Computed values

- L12 TaCo3 in Pm-3m, +1.5% biaxial strain in the (110) plane: CHGNet 0.3.0 (machine-learned potential) volume 12.2 Å³ per atom [observed: unstrained TaCo3 (Pm-3m): volume 12.36 Å³/atom (diffraction)]
- orthorhombic HfTiMo2Si4 in Pmm2, orthorhombic: rev-vdW-DF2 volume 15.7 Å³ per atom
- monoclinic MnVO3 in P2_1/c, monoclinic: PBE+U volume 10.5 Å³ per atom
- orthorhombic GaAl4As5 in Imm2, orthorhombic: LDA volume 22.3 Å³ per atom
- orthorhombic Co2NiSi6 in Fmmm, orthorhombic: PBEsol volume 12.7 Å³ per atom
- CdSn3Se4 in P4mm: LDA volume 25.3 Å³ per atom
- rock-salt HfN in Fm-3m: PBE volume 11.8 Å³ per atom [observed: volume 11.53 Å³/atom (diffraction)]
- gallium monoarsenide (GaAs), -1% isotropic strain within the (110) plane: Tersoff (force field) volume 22.3 Å³ per atom [observed: unstrained GaAs (F-43m): volume 22.59 Å³/atom (diffraction)]